When Si substituting for As in CuPt-ordered Ga2AsSb (R3m) (1 in 7) is calculated with PBE, the density of states within about 0.4 eV of the Fermi level is 0.128 states/eV per atom.
We ran PBE on SnSiO4 (C2221) and found that its volume is 17.5 Å³/atom.
When Mn substituting for Ti in Hf3TiC4 (Cmmm) (1 in 4) is calculated with r²SCAN, the density of states within about 0.4 eV of the Fermi level is 0.129 states/eV per atom, the spin polarisation near the Fermi level is 0.72 %, the net spin moment of the cell is 2.757 μB and the largest spin moment on one atom is 2.901 μB.
We ran PBEsol on wurtzite GaN (P63mc) and found that its volume is 11.4 Å³/atom. In experiments on it, the volume is 11.52 Å³/atom (diffraction).
When Sb4SeTe5 (C2/m) is calculated with PBE (remark: doubtful: it includes the strain energy of another functional's geometry), the formation energy is -0.12 eV/atom.
When NiSO (R3m) is calculated with LDA, the formation energy is -0.56 eV/atom.
When Ti2Ag (I4/mmm) is calculated with r2SCAN+rVV10 (remark: doubtful: it includes the strain energy of another functional's geometry), the formation energy is -0.04 eV/atom. When it is measured, the formation enthalpy is -6.901 kJ/mol (powder, direct synthesis calorimetry).
We ran PET-OMat-S (machine-learned potential) on MnP-type CrP (100) (film thickness 10.6 Å) and found that its surface energy is 2.48 J/m2.
When Sn3Ge2 (100) (P4/mbm) (film thickness 4.0 Å) is calculated with PBE, the work function is 4.45 eV.
We ran HSE06 on zinc-blende HgSe (110) (F-43m) (film thickness 8.8 Å) and found that its ionization potential is 5.77 eV. In the lab, HgSe (F-43m) shows an ionisation energy of 5.8 eV (photoelectric threshold).
We ran vdW-DF-cx on the point defect Bi_Ta (6-fold site) in W2Ta2S3Te3Se2 (P3m1) (doped with 25% bismuth) and found that its density of states within about 0.4 eV of the Fermi level is 0.451 states/eV per atom.
When CoFe (11-20) (R-3m) (film thickness 8.9 Å) is calculated with PBE, the calculated band gap is 0.00 eV. In experiments on bulk CoFe (phase not stated), the band gap is 0 eV (metallic, no gap).